Simulation summary

- Ba2CaWO6 (space group C2/m), (010) surface, 8.8 Å film: HSE theoretical minimum vertical band gap 3.678 eV; vs experiment: bulk Ba2CaWO6 (I4/m): band gap = 3.6 eV (powder, diffuse reflectance)
- monoclinic Sc₂Nb₂Fe₂SiGe₃ (space group No. 8): r²SCAN density of electronic states g(E) within roughly 0.4 eV on either side of the Fermi level 0.664 states/eV per atom, mixing energy relative to ScNbFeSi₂ and ScNbFeGe₂ in the C2/m structure -30.41 meV atom⁻¹
- SrLaAsSe (space group R3m): BLYP theoretical largest eigenvalue gap in the neighborhood of the Fermi level 0.975 eV, theoretical electronic gap between occupied and empty levels 0.975 eV
- rhombohedral Zn₂Cr₃AlSe₈ (space group No. 166), neutral point defect v_{Zn}, 28-atom host supercell: GGA-PBEsol (remark: doubtful: the moment doesn't fit the electron count, so bands are partly filled on this k-mesh) M_tot per cell 16.2 μB, maximum local spin moment 2.805 μB
- trigonal TbAl₂Si₂ (space group No. 164), (112̄0) slab, film 4.2 angstroms in thickness: GGA-PBEsol surface energy 1.19 J/m²
- monoclinic Cd₂SnBr₆ (space group No. 12), nanosheet, 1-layer: SOGGA (remark: doubtful: it includes the strain energy of another functional's geometry) heat of formation -0.93 eV per atom
- tetragonal YFe₄As₂ (space group No. 136): GGA-PBEsol density of electronic states g(E) within roughly 0.4 eV on either side of the Fermi level 1.058 states/eV per atom, spin polarization near EF -11.64 %, polycrystalline shear modulus in the Voigt-Reuss-Hill approximation 83.55 GPa, Hill-averaged Young's modulus 216.8 GPa, elastic constant C11 272.4 GPa, elastic constant C12 145.6 GPa
- monoclinic ordered InSe₀.₁₂₅S₀.₈₇₅ (space group No. 6), point defect Cl_{S} (site 4 of 7), substituted fraction x = 1/14: HSE theoretical largest eigenvalue gap in the neighborhood of the Fermi level 1.435 eV, theoretical electronic gap between occupied and empty levels 0.000 eV
- rhombohedral Sr₂Ca₂Pt₂Pd (space group No. 160): GGA-PBEsol volume per atom 25.3 A^3/atom
- YPd2Sb (space group P63/mmc), (11-20) surface, 11.3 Å film: optB88-vdW (remark: doubtful: it includes the strain energy of another functional's geometry) surface energy 1.24 J/m²
- orthorhombic Ga₆NP₅ (space group No. 21), neutral point defect Cuᵢ, 24-atom supercell, referenced to the pure elements: HSE (remark: doubtful: it includes the strain energy of another functional's geometry) defect formation enthalpy ΔHf 2.14 eV
- LiO2 (space group Pa-3), (001) surface, 12.0 Å film: r2SCAN-L (remark: doubtful: it includes the strain energy of another functional's geometry) surface energy -0.19 J/m²